According to r2SCAN+rVV10, Tl2ZnBr4 [P21] has an enthalpy of formation of -1.00 eV/atom.

At the PBE level, AgAsS2 [P2_1] shows a volume of 23.2 Å³/atom. As measured, AgAsS2 (R-3) has a volume of 21.44 Å³/atom (diffraction).